Simulation summary

K2CdSnTeSeS2 (Cm, #8) by r²SCANh → total (electronic + ionic) dielectric constant 9.7
SrBrF5 (P21/m) by PBE0 → total (electronic + ionic) dielectric constant 5.6
Mg3VS4 (Pm-3m, #221) by r²SCAN+rVV10, with HSE06's ε∞ → total (electronic + ionic) dielectric constant 12.9
Ca4ZrTi3Si4O20 (P-1) by PBE0 → total (electronic + ionic) dielectric constant 33.8
SnSi2O6 (C2/c, #15) by DFT-r2SCAN → total (electronic + ionic) dielectric constant 6.7
HfTiO4 (I4_1/amd, #141) by PBE0 → total (electronic + ionic) dielectric constant 23.1 [experimental value: HfTiO4 (alloy, Pbcn): static permittivity 33 (293 K, dielectric measurement at 1 kHz)]
Ca2MnO4 (I4_1/acd, #142) by r²SCAN+U, with HSE06's ε∞ → total (electronic + ionic) dielectric constant 21.6
La2BeO4 (Pnma, #62) by DFT-r2SCAN → total (electronic + ionic) dielectric constant 20.5
tri-alpha-PbO2-type ZnTa2O6 by r²SCANh → total (electronic + ionic) dielectric constant 20.0 [experimental value: static permittivity 37.6 (ceramic, microwave frequency)]
Li2Si2O5 (P2_1/c, #14) by DFT-r2SCAN → total (electronic + ionic) dielectric constant 5.6
NaCaBrCl4 (Pnma) by HSEsol → total (electronic + ionic) dielectric constant 10.0
Ca2ScNbSi2O10 (P-1, #2) by PBE0 → total (electronic + ionic) dielectric constant 15.6
Ti2PoO6 (C2/c, #15) by DFT-HSE06 → total (electronic + ionic) dielectric constant 125.6
Li7I8 (C2, #5) by r²SCAN+D4 → total (electronic + ionic) dielectric constant 5.0
ZnAl2TiN4 (Pc) by DFT-r2SCAN → total (electronic + ionic) dielectric constant 11.0
Pb2ZrTiO6 (P4mm, #99) by DFT-HSE06 → total (electronic + ionic) dielectric constant 90.3 [experimental value: PbZr0.5Ti0.5O3 (tetragonal perovskite, mainly c-axis oriented, slight rhombohedral content, P4mm): static permittivity 250 (film, along c, 300 K, LCR meter)]